Task: estimate the HSE06 hybrid DFT result for La2IrGaSb in P4/mmm (in the La2CoGaSb lattice).
Answer: density of states within about 0.2 eV of the Fermi energy 0.405 states/eV per atom

Q: What does DFT (PBEsol) give for MnCu2SiS4 in Pmn2_1?
A: The cell volume per atom is 18 Å3/atom.

Q: What does r²SCAN+rVV10 give for AuAg3In2 in Pm?
A: The density of states within about 0.2 eV of the Fermi energy is 0.235 states/eV per atom.

Q: What does DFT (PBEsol) give for Rb3LuBr6 in R-3?
A: The shear modulus (VRH average) is 4.10 GPa, the VRH Young's modulus is 11.05 GPa, the stiffness matrix element C11 is 22.59 GPa, the stiffness matrix element C12 is 12.46 GPa, the stiffness matrix element C13 is 7.94 GPa and the stiffness matrix element C33 is 13.96 GPa.

Task: estimate the EAM (force field) result for L12 TiAl3 in Pm-3m.
Answer: cell volume per atom 17 Å3/atom

Task: estimate the HSE06 hybrid DFT result for Ga4AlBN6 in R3 (+2% strain applied along the [0001] axis).
Answer: calculated direct gap Eg,dir 3.859 eV

Q: What does DFT-LDA give for Pb2Sn2Te2SSe in Cm (remark: doubtful: it includes the strain energy of another functional's geometry)?
A: The heat of formation is -0.4 eV per atom.

Q: What does SevenNet-0 (machine-learned potential) give for ZnGe2O5 in C2/c?
A: The bulk modulus B0 is 145 GPa.

Q: What does QSGW give for Li2HfF6 in P-31m?
A: The calculated direct gap Eg,dir is 13.92 eV.

Q: What does r2SCAN meta-GGA give for NbW3MoC5 in P3m1?
A: The density of states within about 0.2 eV of the Fermi energy is 0.258 states/eV per atom.

Q: What does DFT (PBEsol) give for orthorhombic Cu2GeSe3 in Imm2 (biaxially strained by -1% in the (001) plane)?
A: The cell volume per atom is 21 Å3/atom.
Experiment gives unstrained Cu2GeSe3 (Cc) a volume of 21.48 Å³/atom (293 K, diffraction).

Q: What does DFT (PBEsol) give for Ba2AlIn3Se4Te4 in Pm (remark: doubtful)?
A: The electron band mass is 0.36 mₑ.